Computed values

In experiments on LaMnSi2 (Cmcm), the ordered moment is 2.07 μB (for Mn, 2 K, neutron powder diffraction).
Task: estimate the r²SCAN result for the lanthanum manganese silicide LaMnSi2 (space group Cmcm, No. 63).
Answer: largest sphere-integrated spin magnetisation 3.50 Bohr magnetons